1. CaPd2As2(100) surface (space group I4/mmm), 4.3 Å thick layer: r²SCAN average DOS within approximately ±0.2 eV of the Fermi level 0.361 states/eV per atom
2. nickel(II) orthosilicate (space group Fd-3m): PBEsol lattice parameter a 8.022 Å [expt.: a = 8.02 Å (spinel, high-pressure phase)]
3. CrFeO3 (space group R32), Mn_Cr center, 1/8 substitution: SCAN total magnetization of the cell 0.994 μB, maximum local spin moment 3.985 μB
4. ordered AlAs0.75P0.25 (space group P-43m): GFN1-xTB (tight binding) mean atomic volume 22 Å³/atom
5. LiInO2 (space group I41/amd), (001) surface, 7.0 Å film: PBEsol calculated direct band gap 1.496 eV
6. GaAlNAs(11-20) surface (space group R3m), 7.0 Å thick layer: LDA (remark: doubtful: it includes the strain energy of another functional's geometry) surface energy per unit area 0.3 J/m²
7. beta-zinc pyrovanadate (space group C2/m): PBEsol mean atomic volume 12 Å³/atom [expt.: volume = 12.71 Å³/atom (diffraction)]
8. In2BAlSb4 (space group P1): MACE-MPA-0 (machine-learned potential) mean atomic volume 30 Å³/atom
9. Hf2TaNbTi4O16 (space group Imm2): MACE-MPA-0 (machine-learned potential) polycrystalline shear wave velocity 3.584 km s⁻¹, Debye temperature derived from elastic moduli 525.8 K
10. scandia (space group R3m): rigid-ion Morse (force field) mean atomic volume 13 Å³/atom [expt.: Sc2O3 (Ia-3): volume = 11.92 Å³/atom (diffraction)]
11. 4H-SnS2 (space group P63mc), sheet, 4 layers: RPBE+D3 electron affinity χ 5.2 eV [expt.: SnS2 (P-3m1): electron affinity = 4.2 eV]
12. HfSnO4 (space group Cmmm), Vac_Sn (q = 0) center, -0.75% biaxial strain in the (001) plane ({001} in the parent tetragonal cell), 24-atom supercell: PBEsol average outward relaxation of the first-neighbor shell around the defect 0.291 Å, largest host-atom relaxation distance 0.901 Å
13. CoC2N2S2 (space group C2/m), two-dimensional (2D) nanosheet, 1 layer thick: PET-OMat-S (machine-learned potential) (remark: doubtful: it includes the strain energy of another functional's geometry) E_f 0.1 eV atom⁻¹
14. 3R-MoSSe (space group R3m), two-dimensional (2D) nanosheet, 3-layer-thick film: PBE+D3(BJ) (remark: doubtful) valence band maximum below the vacuum level 5.7 eV
15. ReW2O9 (space group P-3m1): LDA mean atomic volume 13 Å³/atom
16. Sr4In2PN (space group Amm2): PBE lattice parameter a 5.565 Å, lattice parameter b 3.925 Å, unit-cell edge length c 22.35 Å, D_calc 4.253 g/cm3, average distance from each atom to its closest neighbor 2.859 Å, closest atom–atom distance 2.602 Å
17. PtCoFe6 (space group R-3m), Fe_Pt (q = 0) center, pure-element reservoirs, 32-atom supercell: MACE-MPA-0 (machine-learned potential) defect formation enthalpy ΔH_f 0.2 eV
18. Sc6AlInN8 (space group Pmm2): r²SCAN average distance d_avg from Al to the 6 nearest atoms 2.160 Å
19. ZrSnS4 (space group C2/m), sheet, 2 layers: LDA energy of cleavage 0.3 J/m²
20. InGa2As3 (space group I-4m2), (100) surface, 8.3 Å film: RPBE valence band maximum below the vacuum level 4.7 eV
21. alpha-cristobalite silicon dioxide(001) surface, 8.9 Å thick layer: LDA calculated direct band gap 3.512 eV [expt.: bulk SiO2 (P42/mnm): optical gap = 8.75 eV (single crystal, 290 K, optical absorption threshold)]
22. HfWN2 (space group P-6m2): MACE-MPA-0 (machine-learned potential) lowest ω_opt(Γ) (< 0 if imaginary) 87.18 cm⁻¹
23. TaSiC2 (space group P-4m2), N_C center, 1/16 substitution: PBE average DOS within approximately ±0.4 eV of the Fermi level 0.475 states/eV per atom
24. ordered Sc0.8In0.2N(100) surface (space group C2/m), 18.4 Å thick layer: LDA (remark: doubtful: it includes the strain energy of another functional's geometry) surface energy per unit area 3.5 J/m²